Computed values

## triclinic As₂Cd₂CuO₈ (P1̄)
r²SCAN+rVV10 results
remark: doubtful
mean electron mass: 4.64 electron masses

## tetragonal ordered Cs₀.₅Li₀.₅I (P4/nmm), +1.5% uniaxial strain parallel to [001]
r²SCAN results
static permittivity: 8.1

## monoclinic AgBO₂ (silver metaborate) (C2/c)
HSE06+D3 results
volume: 12.3 Å³ per atom

## CaCl2 (R-3m)
LDA results
volume: 25.1 Å³ per atom
experimental value: CaCl2 (Pnnm): volume = 28.09 Å³/atom (diffraction)

## ScInAl2N4 (C2/m), at 2 GPa
optB88-vdW results
theoretical smallest direct gap: 2.110 eV

## KNa2AuSe2 (Pnnm)
GGA-PBEsol results
mean electron mass: 0.82 electron masses

## orthorhombic HfMn₃Ti₂V₆ (Immm), -2.4% (001) biaxial strain
BEEF-vdW results
density of states within about 0.4 eV of the Fermi level: 1.047 states/eV per atom

## monoclinic CuHg₂Te₄Tl (Cm)
r²SCAN results
energy of formation: -0.16 eV per atom

## cubic ordered Zr₀.₅Ti₀.₅F₃ (Fm3̄m)
GGA-PBEsol results
remark: not the ground state
volume: 16.8 Å³ per atom
experimental value: volume = 17.29 Å³/atom (diffraction)

## AgInSeS (Pm)
r²SCAN results
energy of formation: -0.49 eV per atom

## KGeP (R3m)
AFQMC results
cohesive energy: 3.146 eV/atom

## monoclinic BaPtSb₂ (P2/m)
r²SCAN results
density: 8.052 g/cm³
mean distance to the nearest neighbour: 2.817 Å
lattice constant a: 5.218 Å
lattice constant b: 4.312 Å
lattice constant c: 5.499 Å
β of the conventional cell: 106.3 °

## trigonal PtS₄Sn (P3̄m1)
rev-vdW-DF2 results
energy of formation: -0.48 eV per atom

## orthorhombic C₃Si₂Sn₃ (Fmm2)
BEEF-vdW results
volume: 18.4 Å³ per atom

## Hf3TaN (Pm-3m)
MACE-MPA-0 (machine-learned potential) results
volume: 17.4 Å³ per atom

## tetragonal AgCl₇Cs₂ (I4/mmm)
r²SCAN results
remark: doubtful
mean electronic relative permittivity: 4.790
long-wavelength refractive index (mean over directions): 2.189

## GaAlBP3 (P3m1)
GGA-PBEsol results
lowest optical phonon at the zone centre (negative if imaginary): 81.06 cm⁻¹

## tetragonal CaIrSi₃ (I4mm)
GGA-PBEsol results
remark: without LO-TO splitting
top optical phonon: 388 cm⁻¹

## hexagonal NaS (sodium disulfide) (P6̄m2)
RS-DDH results
theoretical smallest direct gap: 3.353 eV

## cubic H₆LiLuRu (F4̄3m)
r²SCAN results
static permittivity: 13.2

## orthorhombic Ge₂O₈SiSn (Immm)
GGA-PBEsol results
mean electron mass: 0.26 electron masses

## rhombohedral Cd₃Hg₂SeTe₄ (R3m), -0.8% (101̄0) biaxial strain
GGA-PBEsol results
theoretical band gap: 0.00 eV

## anti-CdI2-type ditungsten carbide
HSE results
theoretical band gap: 0.00 eV
experimental value: W2C (orthorhombic, Pbcn): band gap = 0 eV (metallic, no gap)

## monoclinic As₈Ca₅Ga₄Sr (C2)
r²SCAN results
hole mass (harmonic mean over directions): 0.247 m_e
highest zone-centre vibration of the computed cell: 256.0 cm⁻¹
energy of mixing from Ca3Ga2As4 and Sr3Ga2As4 in the C2/c structure: 14.80 meV/atom

## rhombohedral Ca₃Ga₂Mg₆Sr (R3m)
PET-OMat-S (machine-learned potential) results
transverse speed of sound in a polycrystal: 2.353 km/s
elastic Debye temperature: 261.1 K

## CuAl3 (Pm-3m), on the lattice of TiAl3
GGA-PBEsol results
density of states within about 0.2 eV of the Fermi level: 0.364 states/eV per atom
mean Fermi velocity: 12.14 10⁵ m/s
Drude plasma energy (mean over directions): 10.46 eV
resistivity times mean free path, ρλ (mean over directions): 6.170 10⁻¹⁶ Ω m²

## rhombohedral Cu₂Ni₃ (R3̄m), pressure: 8 GPa
GGA-PBEsol results
volume: 10.3 Å³ per atom

## trigonal Bi₅Ga₄In₂P (P3m1)
r²SCAN results
volume: 31.9 Å³ per atom

## monoclinic HgPb₂S₅Sn₂ (Cm)
PET-MAD-S 1.6 (machine-learned potential) results
volume: 25.9 Å³ per atom

## monoclinic B₂Cu₂STe₃ (C2)
PET-OMat-S (machine-learned potential) results
remark: without LO-TO splitting
top optical phonon: 568 cm⁻¹

## rhombohedral Al₆AsGaP₆ (R3m)
PET-MAD-S 1.6 (machine-learned potential) results
energy of formation: -0.69 eV per atom

## tetragonal Co₂GeSiTa₈ (P422)
vdW-DF3-opt2 results
density of states within about 0.4 eV of the Fermi level: 0.837 states/eV per atom
energy of mixing from Ta4CoSi and Ta4CoGe in the I422 structure: -2.286 meV/atom